DFT results

rhombohedral CO2 (space group R-3c)
functional: HSE06+D3
computed band-gap energy: 8.4 eV

hexagonal ScTiZr6 (space group P-6m2)
functional: PBEsol+DMFT
computed band-gap energy: 0.0 eV

orthorhombic C2N2S2Se (space group Pnma), pressure: 0.5 GPa
functional: evGW0@PBEsol
computed band-gap energy: 4.2 eV

hexagonal diamond Si (space group P63/mmc), +2.25% shear strain between [11-20] and [0001]
functional: sX-LDA
computed band-gap energy: 0.6 eV
lab value: unstrained Si (4-layer polytype, P63/mmc): band gap = 1.2 eV (optical transmission)